When Nb2CuGe (space group P4/mmm) is calculated with DFT-HSE06 (remark: without LO-TO splitting), the top zone-centre optical mode is 275 cm-1.
When C40 VSi2 (space group P6222) is calculated with DFT-PBEsol (remark: without LO-TO splitting), the top zone-centre optical mode is 427 cm-1.
When ordered AlAs0.8Sb0.2 (space group Imm2) is calculated with DFT-r2SCAN (remark: without LO-TO splitting), the top zone-centre optical mode is 368 cm-1.
When RbK2InCl4 (space group P2/m) is calculated with DFT (LDA) (remark: without LO-TO splitting), the top zone-centre optical mode is 169 cm-1.
We ran EAM (force field) on Ti3Cu (space group Pm-3n) (on the lattice of Ti3Au) (remark: without LO-TO splitting) and found that its top zone-centre optical mode is 362 cm-1.
We ran Stillinger-Weber (force field) on Hg3ZnSe2Te2 (space group Pmm2) (remark: without LO-TO splitting) and found that its top zone-centre optical mode is 296 cm-1.
We ran DFT-HSE06 on Ca2PtAuP2 (space group P-6m2) (+4.5% biaxial strain in the (001) plane) (remark: without LO-TO splitting) and found that its top zone-centre optical mode is 299 cm-1.
We ran DFT-HSE06 on dinickel phosphide (space group Fm-3m) (remark: without LO-TO splitting) and found that its top zone-centre optical mode is 361 cm-1.
We ran DFT-HSE06 on Mg3STe2 (space group P-3m1) (+2% biaxial strain in the (10-10) plane, other dimensions held) (remark: without LO-TO splitting) and found that its top zone-centre optical mode is 297 cm-1.
We ran GAM on PbSnSSe (space group P2/m) (-1.5% uniaxial strain along [100]) (remark: without LO-TO splitting) and found that its top zone-centre optical mode is 185 cm-1.
We ran GAM on SrO2 (space group Cmcm) (remark: without LO-TO splitting) and found that its top zone-centre optical mode is 831 cm-1. Experimentally, SrO2 (I4/mmm) has a highest zone-centre phonon of 865 cm⁻¹ (powder, Raman).
We ran DFT-HSE06 on Co2FeSn (space group P4/mmm) (remark: without LO-TO splitting) and found that its top zone-centre optical mode is 276 cm-1.
When Al3P2As (space group Pmm2) is calculated with DFT-PBEsol (remark: without LO-TO splitting), the top zone-centre optical mode is 446 cm-1.
We ran DFT-r2SCAN on Ga5P3AsSb (space group R3m) (remark: without LO-TO splitting) and found that its top zone-centre optical mode is 373 cm-1.
When Sr2CuInO3Se (space group P4/nmm) (on the lattice of Sr2CuInO3S) is calculated with DFT-PBEsol (remark: without LO-TO splitting), the top zone-centre optical mode is 657 cm-1.
We ran DFT-PBEsol on Ca4Po3Te (space group Pm-3m) (+3.6% biaxial strain in the (001) plane) (remark: without LO-TO splitting) and found that its top zone-centre optical mode is 173 cm-1.
We ran DFT-PBEsol on Ga2BP3 (space group P3m1) (-2.25% biaxial strain in the (0001) plane) (remark: without LO-TO splitting) and found that its top zone-centre optical mode is 720 cm-1.
When ordered Ga0.2Al0.8N (space group Immm) (-3% uniaxial strain along [010]) is calculated with DFT-PBEsol (remark: without LO-TO splitting), the top zone-centre optical mode is 757 cm-1.
When Ge3Si11 (space group R3m) is calculated with PET-OMAD-S (machine-learned potential) (remark: without LO-TO splitting), the top zone-centre optical mode is 491 cm-1.
We ran DFT-r2SCAN on chalcopyrite cadmium tin arsenide (space group I-42d) (+2% uniaxial strain along [110]) (remark: without LO-TO splitting) and found that its top zone-centre optical mode is 224 cm-1.
We ran rVV10 on Ge3H12GaN (space group R3m) (remark: without LO-TO splitting) and found that its top zone-centre optical mode is 2120 cm-1.
We ran DFT-PBEsol on GaB4As3PSb (space group P1) (remark: without LO-TO splitting) and found that its top zone-centre optical mode is 698 cm-1.
We ran SevenNet-l3i5 (machine-learned potential) on NbRh (space group P4/mmm) (-0.8% biaxial strain in the (100) plane) (remark: without LO-TO splitting) and found that its top zone-centre optical mode is 165 cm-1.
We ran PET-OMat-S (machine-learned potential) on ordered Ba0.8Ca0.2Te (space group I4/mmm) (+2.4% biaxial strain in the (110) plane) (remark: without LO-TO splitting) and found that its top zone-centre optical mode is 143 cm-1.
When Hf3Pd (space group P4/mmm) is calculated with DFT-PBEsol (remark: without LO-TO splitting), the top zone-centre optical mode is 159 cm-1.
When barium aluminate (space group P6322) (+0.75% uniaxial strain along [1-100]) is calculated with DFT-PBEsol (remark: without LO-TO splitting), the top zone-centre optical mode is 959 cm-1.
When Ag3CuCl4 (space group I-42m) (+3.6% biaxial strain in the (100) plane) is calculated with MACE-MPA-0 (machine-learned potential) (remark: without LO-TO splitting), the top zone-centre optical mode is 211 cm-1.
We ran DFT-r2SCAN on Mg2ZrO4 (space group C2/m) (remark: without LO-TO splitting) and found that its top zone-centre optical mode is 726 cm-1.
We ran DFT-r2SCAN on half-Heusler titanium cobalt antimonide (-2% uniaxial strain along [110]) (remark: without LO-TO splitting) and found that its top zone-centre optical mode is 271 cm-1. Measurements on unstrained TiCoSb (half-Heusler, F-43m) find a highest zone-centre phonon of 264 cm⁻¹ (300 K, Raman spectroscopy).
When Mg2CdZn2Te5 (space group Imm2) is calculated with DFT-PBEsol (remark: without LO-TO splitting), the top zone-centre optical mode is 292 cm-1.
We ran DFT-PBEsol on thallium(I) telluride (space group P-3m1) (remark: without LO-TO splitting) and found that its top zone-centre optical mode is 75 cm-1.
We ran DFT-PBEsol on ordered MgSe0.5Te0.5 (space group P4/mmm) (remark: without LO-TO splitting) and found that its top zone-centre optical mode is 247 cm-1.